Formula  Space group  System  Theory  Remark  Result  measured
3R-WS2  R3m, No. 160  -  MACE-MPA-0+D3(BJ) (machine-learned potential)  -  V/N 17.7 Å3/atom  volume 17.74 Å³/atom (diffraction)
NbWS3Se  Pm, No. 6  Va(Se)^0, 36-atom cell, chemical potentials of the pure elements  r²SCAN+D3(BJ)  -  ΔEf 2.78 eV  -
V3W3Mo2  Immm, No. 71  (010) facet, thickness t = 10.9 Å  vdW-DF3-opt2  -  N(E) within ~0.2 eV of EF 0.764 states/eV per atom  -
In2BiSe2S2  Imma, No. 74  -  OFR2  doubtful: it includes the strain energy of another functional's geometry  ΔE_mix vs. Imma In2BiS4 and Imma In2BiSe4 7.237 meV/atom  -
ordered PdIn0.75Al0.25  P4/mmm, No. 123  (110) facet, thickness t = 4.4 Å  r²SCAN  -  surface energy 1.01 J m-2  -
La3Si2C2  I4/mmm, No. 139  (100) facet, thickness t = 5.7 Å  PET-OMat-S (machine-learned potential)  -  surface energy 1.04 J m-2  -
TaMo2WS8  Imm2, No. 44  -  r²SCAN+D3(BJ)  -  density ρ 6.176 g/cm^3; avg. NN distance rNN 2.411 angstrom; length of lattice vector a 3.211 angstrom; lattice parameter b 24.46 angstrom; c-axis length 5.568 angstrom; Ta–neighbour distance averaged over the 6 closest atoms 2.438 angstrom  -
Ba2CaMg3  P4/mmm, No. 123  La(Ca), site fraction 1/4  rMS-RPBEl  -  energy of substitution -0.10 eV  -
Ge2O3  R-3, No. 148  -  MVS  -  hole eff. mass (directional harmonic avg.) 0.656 mₑ; 50th-percentile optical transition energy 8.639 eV  -
SrCaCo4B4  F222, No. 22  -  MACE-MPA-0 (machine-learned potential)  -  V/N 12.8 Å3/atom  -
RhCo4Ga5  P4/mmm, No. 123  -  HISS  doubtful  spin polarisation in the vicinity of the Fermi level -31.15 %  -
NiAgCu2  I4/mmm  -  MGGAC  -  N(E) within ~0.4 eV of EF 0.551 states/eV per atom  -
ordered ZnSe0.25Te0.75  P-43m, No. 215  Te(Se)^0, 32-atom supercell  r²SCAN  -  average outward displacement of the defect's nearest neighbors 0.140 angstrom; maximum change in position of a host atom 0.140 angstrom  -
SrLaAgS2Te  Cmcm, No. 63  Te(i)^0, 36-atom cell, chemical potentials of the pure elements  PBEsol  -  ΔEf 1.05 eV  -
thortveitite-type Co2P2O7  -  (110) facet, thickness t = 15.0 Å  r²SCAN+rVV10  -  electron affinity (EA) 4.82 eV  -
ScBr2I  C2/m  -  TM  -  calculated largest spacing between adjacent energy levels near the Fermi level 2.538 eV; calculated highest occupied to lowest unoccupied eigenvalue gap 2.538 eV  -
Th5Pb3  P6_3/mcm, No. 193  Y(Th) (8-fold site), site fraction 1/20  HSE06  -  energy of substitution -0.24 eV  -
2H-NbTe2  P63/mmc  sheet, 3 layers  BEEF-vdW  -  work function 5.35 eV  -
Fr4RbBr5  Immm, No. 71  -  r²SCAN+rVV10  doubtful  hole eff. mass (directional harmonic avg.) 1.549 mₑ  -
CaYRh4Sn2  P-6m2, No. 187  (11-20) facet, thickness t = 6.7 Å  PBEsol  -  surface energy 1.39 J m-2  -
ordered Ga0.375Al0.625P  R3m, No. 160  Pb(Ga) (site 1 of 3), site fraction 1/9  r²SCAN  doubtful  total magnetic moment per cell 0.250 Bohr magnetons; maximum local spin moment 0.030 Bohr magnetons  -
Mg4Zr5  I4/mmm, No. 139  -  r²SCAN  -  ΔEf 0.05 eV per atom  -
InSbS3  C2/m, No. 12  2D slab, 1-layer  r²SCAN+D3(BJ)  -  cleavage energy 0.28 J m-2  -
Ti4Fe3RuAl8  P-43m, No. 215  -  HSE06  -  calculated band gap 0.75 eV  -